Simulation summary

PBEsol run on Ba2Br6InK (R3, No. 146) finished: mh* (harmonic average over directions) = 4.608 m₀, modulus of rigidity (Hill average) = 3.74 GPa, Young's modulus E in the Hill approximation = 10.35 GPa, elastic stiffness c11 = 24.25 GPa, elastic stiffness c12 = 16.97 GPa
HSE06+D3 run on BrHILa (R3m, No. 160) (remark: without LO-TO splitting) finished: maximum zone-center phonon frequency (no LO-TO splitting) = 954 1/cm
PBEsol run on C54 Si2Ti (Fddd, No. 70), -2.4% uniaxial strain along [100] finished: volume = 13.6 A^3/atom; vs experiment: unstrained Si2Ti (Fddd): volume 14.14 Å³/atom (diffraction)
HISS run on AlSSeTl (Pm, No. 6) finished: calculated smallest direct gap = 1.135 eV
PBEsol run on TiGeO4 (P21212) (remark: without LO-TO splitting) finished: maximum zone-center phonon frequency (no LO-TO splitting) = 775 1/cm
PBEsol run on IMgRbTe (P3m1, No. 156) finished: mh* (harmonic average over directions) = 0.477 m₀, modulus of rigidity (Hill average) = 8.17 GPa, Young's modulus E in the Hill approximation = 21.71 GPa, elastic stiffness c11 = 33.82 GPa, elastic stiffness c12 = 13.23 GPa
r2SCAN run on Fe3Al (Fm-3m), +1% biaxial strain in the (001) plane (remark: without LO-TO splitting) finished: maximum zone-center phonon frequency (no LO-TO splitting) = 372 1/cm
PBEsol run on CsI6LaLi2 (R3, No. 146) finished: volume = 38.4 A^3/atom
GFN1-xTB (tight binding) run on Al3As2P (P3m1, No. 156) finished: elastic stiffness c44 = 26.47 GPa, VRH Poisson's ratio = 0.303, Vickers hardness HV from an empirical formula = 4.690 GPa, longitudinal sound velocity vl (polycrystalline) = 5.710 km s⁻¹, isotropic aggregate VS = 3.037 km s⁻¹, θD from elastic constants = 363.2 K
LAK run on BiRuTa (F-43m, No. 216) finished: electron effective mass m* = 0.16 m₀
r2SCAN run on YGaOSe2 (P4/nmm) finished: lowest zone-center optical phonon frequency (negative if imaginary) = -125.8 1/cm
r2SCAN run on Ca2CuO3 (Immm), -3% uniaxial strain along [100] finished: density of electronic states g(E) within roughly 0.2 eV on either side of the Fermi level = 0.115 states/eV per atom, energy difference ΔE with respect to the unstrained lattice = 6.620 meV/atom, axial stress under uniaxial loading (tensile positive) = -5.833 GPa
PBEsol run on BaCu2P2 (P4/nmm) finished: bulk modulus B = 89 GPa
PBEsol+D3(BJ) run on BSe (Fmm2, No. 42) finished: volume = 15.7 A^3/atom
PBEsol+DMFT run on InPd2Zr (P4/mmm, No. 123) finished: largest persistent d-electron local moment in the paramagnet = 0.014 μ_B, largest unscreened (instantaneous) d-shell local moment = 0.771 μ_B, mass enhancement factor = 1.012
HSE06 run on La2TiTe (R-3m), on the lattice of La2IrTe finished: calculated band gap = 0.00 eV